Calculated properties

We ran GGA-PBE on cubic niobium metal (Nb) in No. 229 (+2% (001) biaxial strain, out-of-plane dimension fixed) and found that its density of states within about 0.2 eV of the Fermi level is 1.623 states/eV per atom, its mean Fermi velocity is 5.231 10⁵ m/s and its mean in-plane stress, positive in tension is 6.926 GPa.

When orthorhombic NbVSi₂ in No. 71 is calculated with r2SCAN meta-GGA, the density of states within about 0.2 eV of the Fermi level is 0.568 states/eV per atom and the mean Fermi velocity is 5.749 10⁵ m/s.

We ran r2SCAN meta-GGA on WCoSi2 in P4/mmm and found that its density of states within about 0.2 eV of the Fermi level is 0.686 states/eV per atom.

When tetragonal ordered Hf₀.₈Ti₀.₂N in No. 139 (+1% (001) biaxial strain, out-of-plane dimension fixed) is calculated with GGA-PBEsol, the density of states within about 0.2 eV of the Fermi level is 0.353 states/eV per atom, the energy relative to the unstrained cell is 4.810 meV/atom and the mean in-plane stress, positive in tension is 6.982 GPa.

We ran GGA-PBEsol on trigonal MnTiPSb in No. 156 (at 2 gigapascals) and found that its density of states within about 0.2 eV of the Fermi level is 0.659 states/eV per atom, its mean Fermi velocity is 2.551 10⁵ m/s, its spin polarisation near the Fermi level is -36.37 % and its largest spin moment on one atom is 2.427 μB.

We ran revTPSS on trigonal ordered W₀.₅Mo₀.₅N in No. 164 ((0001) biaxial strain, ε = +2%) and found that its density of states within about 0.2 eV of the Fermi level is 0.431 states/eV per atom and its mean Fermi velocity is 7.255 10⁵ m/s.

We ran revPBE on Ge2Sn in P3m1 and found that its density of states within about 0.2 eV of the Fermi level is 0.077 states/eV per atom.

When rhombohedral GaAlPSb in No. 160 is calculated with rVV10 (remark: doubtful), the density of states within about 0.2 eV of the Fermi level is 0.047 states/eV per atom.

When tetragonal Bi₂RuFeO₆ in No. 123 is calculated with GGA-PBEsol, the density of states within about 0.2 eV of the Fermi level is 0.459 states/eV per atom, the spin polarisation near the Fermi level is -49.14 % and the largest spin moment on one atom is 3.326 μB.

When In2AlSb3 in P-3m1 is calculated with DFT-LDA, the density of states within about 0.2 eV of the Fermi level is 0.604 states/eV per atom.

We ran optB88-vdW on hexagonal manganese monosilicide (MnSi) in No. 194 (starting from the wurtzite structure) and found that its density of states within about 0.2 eV of the Fermi level is 0.982 states/eV per atom, its mean Fermi velocity is 2.903 10⁵ m/s, its spin polarisation near the Fermi level is -7.24 % and its largest spin moment on one atom is 2.036 μB. Experimentally, MnSi (cubic B20, P213) has an ordered moment of 0.4 μB (for Mn, 0 K).

We ran DFT-LDA on B2 NbRu in Pm-3m and found that its density of states within about 0.2 eV of the Fermi level is 1.511 states/eV per atom and its mean Fermi velocity is 3.497 10⁵ m/s.

We ran BLYP on orthorhombic TaNbAsP in No. 44 (sheared by +6.75% between the [001] and [010] axes) (remark: doubtful) and found that its density of states within about 0.2 eV of the Fermi level is 0.115 states/eV per atom.

We ran GGA-PBEsol on ZnGeSi2N4 in I-4 (-3% uniaxial strain along [001], other dimensions held) and found that its density of states within about 0.2 eV of the Fermi level is 0.087 states/eV per atom, its energy relative to the unstrained cell is 7.293 meV/atom and its uniaxial stress, positive in tension is -6.320 GPa.

When β′-AgZn in No. 221 is calculated with WC, the density of states within about 0.2 eV of the Fermi level is 0.243 states/eV per atom and the mean Fermi velocity is 14.65 10⁵ m/s.

When monoclinic NiCu₅ in No. 12 ((001) biaxial strain, ε = +2%) is calculated with DFT-LDA, the density of states within about 0.2 eV of the Fermi level is 0.400 states/eV per atom, the energy relative to the unstrained cell is 8.958 meV/atom and the mean in-plane stress, positive in tension is 6.564 GPa.

When orthorhombic CoPtSi₂ in No. 26 (+2.25% (001) biaxial strain, out-of-plane dimension fixed) is calculated with optB88-vdW, the density of states within about 0.2 eV of the Fermi level is 0.215 states/eV per atom.

We ran MS2 on trigonal WSi₃C₄ in No. 156 and found that its density of states within about 0.2 eV of the Fermi level is 0.264 states/eV per atom.

We ran optB88-vdW on cubic ZrRu₃C in No. 221 and found that its density of states within about 0.2 eV of the Fermi level is 0.327 states/eV per atom.

When rhombohedral InBPAs in No. 160 (constrained to the GaBPAs lattice) is calculated with GGA-PBEsol, the density of states within about 0.2 eV of the Fermi level is 0.267 states/eV per atom and the mean Fermi velocity is 4.418 10⁵ m/s.

When TiNbMo4 in P2/m (at 6 GPa) is calculated with r2SCAN meta-GGA, the density of states within about 0.2 eV of the Fermi level is 0.716 states/eV per atom.

When orthorhombic ZrTa₂W₂C₅ in No. 44 is calculated with TPSS, the density of states within about 0.2 eV of the Fermi level is 0.410 states/eV per atom.

We ran GGA-PBE on bcc iron in No. 229 (at 4 gigapascals) and found that its density of states within about 0.2 eV of the Fermi level is 0.939 states/eV per atom, its mean Fermi velocity is 3.986 10⁵ m/s, its spin polarisation near the Fermi level is 47.21 %, its largest spin moment on one atom is 2.256 μB, its Drude plasma energy (mean over directions) is 6.698 eV and its resistivity times mean free path, ρλ (mean over directions) is 5.452 10⁻¹⁶ Ω m². Experimentally, Fe (Im-3m) at ambient pressure has a plasma energy of 4.09 eV (by Drude fit to optical constants). Experimentally, Fe (bcc, Im-3m) at ambient pressure has an ordered moment of 2.2 μB (for Fe, 0 K, neutron diffraction).

We ran GGA-PBE on hexagonal RhCu in No. 187 and found that its density of states within about 0.2 eV of the Fermi level is 1.351 states/eV per atom, its mean Fermi velocity is 2.837 10⁵ m/s, its spin polarisation near the Fermi level is -21.20 % and its largest spin moment on one atom is 0.334 μB.

When SbFeCTe in Pmn21 is calculated with GGA-PBEsol, the density of states within about 0.2 eV of the Fermi level is 0.658 states/eV per atom and the largest spin moment on one atom is 1.589 μB.

We ran RPBE on rutile niobium dioxide and found that its density of states within about 0.2 eV of the Fermi level is 0.540 states/eV per atom.

We ran GGA-PBEsol on tetragonal IrCoNiAl₃ in No. 99 (constrained to the IrPtNiAl₃ lattice) and found that its density of states within about 0.2 eV of the Fermi level is 0.487 states/eV per atom, its spin polarisation near the Fermi level is 5.64 %, its largest spin moment on one atom is 0.346 μB, its Drude plasma energy (mean over directions) is 4.403 eV, its Drude plasma energy (in the basal plane) is 4.078 eV and its resistivity times mean free path, ρλ (mean over directions) is 12.32 10⁻¹⁶ Ω m².

We ran GGA-PBE on orthorhombic MnPtCuNi₅ in No. 47 and found that its density of states within about 0.2 eV of the Fermi level is 1.329 states/eV per atom, its spin polarisation near the Fermi level is -29.87 % and its largest spin moment on one atom is 3.180 μB.

When NbIrSi2 in P21/m (at 6 GPa) is calculated with GGA-PBE, the density of states within about 0.2 eV of the Fermi level is 0.517 states/eV per atom.

We ran GGA-PBEsol on cubic YRh₂ in No. 227 ((001) biaxial strain, ε = -1.5%) (remark: doubtful: the k-mesh, or the interpolation on it, may be too coarse) and found that its density of states within about 0.2 eV of the Fermi level is 0.552 states/eV per atom.

When orthorhombic SrCaRu₂O₆ in No. 44 (uniaxially strained by +2% along [100]) is calculated with GGA-PBEsol, the density of states within about 0.2 eV of the Fermi level is 0.566 states/eV per atom, the spin polarisation near the Fermi level is -20.75 %, the largest spin moment on one atom is 1.203 μB, the energy relative to the unstrained cell is 2.584 meV/atom and the uniaxial stress, positive in tension is 3.630 GPa.

When cubic MnCoNiGe in No. 216 is calculated with rVV10, the density of states within about 0.2 eV of the Fermi level is 0.964 states/eV per atom, the mean Fermi velocity is 2.805 10⁵ m/s, the spin polarisation near the Fermi level is -45.92 % and the largest spin moment on one atom is 3.254 μB.